DFT results

SrAl intermetallic [P63/mmc]; DFT (PBEsol); volume: 35.8 Å³ per atom
Ti5TaRu6 intermetallic [Immm]; r2SCAN meta-GGA; volume: 14.6 Å³ per atom
YAuCuIn intermetallic [F-43m]; r2SCAN meta-GGA; volume: 19.6 Å³ per atom
La2Pt2Au [P4/mbm]; DFT (PBEsol); volume: 23.0 Å³ per atom
GaSe [Amm2]; r2SCAN+D3(BJ); volume: 24.5 Å³ per atom [lab value: GaSe (P63/mmc): volume 24.13 Å³/atom (diffraction)]
Ca5Ga intermetallic [P4/mmm]; r2SCAN meta-GGA; volume: 36.5 Å³ per atom
germanium telluride (GeTe) [Fmmm]; r2SCAN+rVV10; volume: 26.8 Å³ per atom [lab value: GeTe (Fm-3m): volume 27.27 Å³/atom (diffraction)]
TaCo5 intermetallic [Cmmm]; DFT (PBEsol); volume: 11.3 Å³ per atom
Ag2CuAl4 intermetallic [Imm2]; PET-OMat-S (machine-learned potential); volume: 15.9 Å³ per atom
Mg2Sc3Zr intermetallic [P4/mmm]; vdW-DF-C09; volume: 22.9 Å³ per atom
Co3Ga2Al2 intermetallic [R-3m]; DFT (PBEsol); volume: 12.8 Å³ per atom
Pt4Au intermetallic [C2/m]; HISS; volume: 15.4 Å³ per atom
ordered Zr0.25Ti0.75NiGe [P-43m]; HSE06 hybrid DFT; volume: 15.2 Å³ per atom
Ca2AsH [P4/nmm]; r2SCAN+rVV10; volume: 19.7 Å³ per atom
ordered GaTe0.5S0.5 [P63mc]; rVV10; volume: 27.0 Å³ per atom
RhAgAuZn3 intermetallic [I4/mmm]; DFT (PBEsol); volume: 14.5 Å³ per atom
Zr4Fe3RuCo16 intermetallic [P-43m]; MACE-MPA-0 (machine-learned potential); volume: 13.0 Å³ per atom
LiZnCdGaSe4 [I-4]; DFT (PBEsol); volume: 24.1 Å³ per atom
TiAgAl2 intermetallic [I-4m2]; MACE-MPA-0 (machine-learned potential); volume: 16.2 Å³ per atom
Tl2MnSnBr6 [R-3]; HSE06 hybrid DFT; volume: 34.0 Å³ per atom
GdTe2 [P4/nmm]; DFT (PBEsol); volume: 28.4 Å³ per atom
yttrium scandium gallium oxide (Y2ScGa3O9) [P63]; r2SCAN meta-GGA; volume: 11.8 Å³ per atom
silver copper fluoride (AgCuF6) [R-3]; DFT (PBEsol); volume: 13.4 Å³ per atom
rubidium silver oxide (RbAgO2) [Pmmm]; DFT (PBEsol); volume: 17.1 Å³ per atom
ordered Mg0.375Zn0.625O [Pm]; DFT (PBEsol); volume: 11.9 Å³ per atom
ordered Cd0.5Hg0.25Zn0.25S [I-42m]; HSE06 hybrid DFT; volume: 24.1 Å³ per atom
MgAlGaSe2Te2 [C2]; HSE06 hybrid DFT; volume: 29.0 Å³ per atom
potassium silver rhenium bromide (KAgReBr6) [P312]; HSE06 hybrid DFT; volume: 34.8 Å³ per atom
Bi2Sb4STe8 [Cm]; HSE06+D3; volume: 32.1 Å³ per atom
cobalt chromium arsenide (CoCrAs2) [Pmn21]; DFT (PBEsol); volume: 13.7 Å³ per atom
BeZnGe2As4 [C2]; PET-MAD-S 1.6 (machine-learned potential); volume: 21.2 Å³ per atom
tungsten molybdenum oxide (WMo2O6) [P42/mnm]; PET-MAD-S 1.6 (machine-learned potential); volume: 11.0 Å³ per atom